Computed values

| formula | symmetry | case | measured | theory | remark | result |
|---|---|---|---|---|---|---|
| Zr2Sb2H | C2/m | (20-1) surface | - | r2SCAN+rVV10 | - | vacuum work function 4.2 eV |
| HgZrS2 | C2/m | - | - | HSE06+D3 | - | ρ 6.18 g cm⁻³; E_compound − E_competing phases 54 meV per atom |
| PrPa15N16 | Im-3m | - | - | DFT-PBEsol | - | atomic volume 15 Å³ per atom |
| B2 YIn | Pm-3m | - | - | DFT-r2SCAN | - | ΔHf -0.6 eV per atom |
| Ga2Ti5N3 | R-3m | - | - | DFT-r2SCAN | - | ΔHf -1.4 eV per atom |
| Ni3Cu7 | C2/m | - | - | r2SCAN+rVV10 | - | net magnetization 0.0 μB/atom |
| Zr2Ge | P-62m | (10-10) surface | - | DFT-r2SCAN | - | vacuum work function 3.6 eV |
| GdFeO3-type ErAlO3 | - | - | - | DFT-r2SCAN | - | B0 219 GPa |
| ordered ZnTe0.25Se0.75 | R3m | - | - | DFT-HSE06 | - | calculated smallest valence-to-conduction band separation at the same k-point 1.52 eV; calculated Eg (with SOC) 1.22 eV |
| (100)-oriented γ-Y2Si2O7 surface | - | - | - | DFT-r2SCAN | perhaps lowered by a distortion | surface formation energy 1.2 J m-2 |
| BiNiO(AsO4) | P-1 | - | volume 12.98 Å³/atom (diffraction) | r2SCAN+U | - | atomic volume 13 Å³ per atom |
| LaHf3N5 | Cmcm | - | - | DFT-HSE06 | - | calculated smallest valence-to-conduction band separation at the same k-point 1.21 eV; calculated Eg (with SOC) 0.96 eV |
| (211)-oriented In2TeS2 surface | I41md | - | - | DFT-r2SCAN | may be polar | surface formation energy 0.4 J m-2 |
| (10-10)-oriented La7RhTi8Sb8O48 surface | P312 | - | - | DFT-r2SCAN | may be polar | surface formation energy 1.5 J m-2 |
| AgSe2 | Pa-3 | - | - | DFT-r2SCAN | - | net magnetization 0.0 μB/atom |
| Sr6Rh5O15 | R32 | - | - | DFT-r2SCAN | - | calculated smallest valence-to-conduction band separation at the same k-point 0.30 eV; calculated Eg (with SOC) 0.30 eV |